Experiment gives unstrained AsO5V (P21/c) a volume of 11.92 Å³/atom (298 K, diffraction).
Q: What does MACE-MPA-0+D3(BJ) (machine-learned potential) give for AsO₅V [No. 2] (under biaxial strain of +2% in the (001) plane)?
A: The volume is 16.2 Å³ per atom.

Q: What does GFN1-xTB (tight binding) give for NbS₈W₃ [No. 187] (under an applied pressure of 1 GPa)?
A: The volume is 16.7 Å³ per atom.

Q: What does PET-OMat-S (machine-learned potential) give for EuGe₂Pd₂ [No. 129]?
A: The volume is 19.7 Å³ per atom.

Q: What does DFT-PBE give for CGe₆Sn [No. 156]?
A: The volume is 22.6 Å³ per atom.

Q: What does MACE-MPA-0 (machine-learned potential) give for Ni₂O₄Zn [No. 74] (remark: doubtful)?
A: The volume is 10.2 Å³ per atom.

Experimentally, BN (P63/mmc) at ambient pressure has a volume of 9.04 Å³/atom (diffraction).
Q: What does r²SCAN+rVV10 give for h-BN [No. 194] (under an applied pressure of 1 GPa)?
A: The volume is 8.6 Å³ per atom.

Task: estimate the MACE-MPA-0 (machine-learned potential) result for LiNiAl2 [Fm-3m] (at 8 GPa).
Answer: volume 11.8 Å³ per atom

Q: What does PBE+D3(BJ) give for Cd₂SSe [No. 156]?
A: The volume is 26.7 Å³ per atom.

Q: What does PET-OMAD-S (machine-learned potential) give for GaInSe₂ [No. 140]?
A: The volume is 24.6 Å³ per atom.

Task: estimate the DFT-PBEsol result for CuInO [No. 67].
Answer: volume 17.0 Å³ per atom

Experiment gives O3Te (R-3c) a volume of 11.35 Å³/atom (diffraction).
Task: estimate the WC result for O₃Te [No. 167].
Answer: volume 11.6 Å³ per atom

Q: What does SevenNet-0 (machine-learned potential) give for Ga4Al2P3Sb3 [P-4m2] (-2.4% uniaxial strain along [110])?
A: The volume is 24.6 Å³ per atom.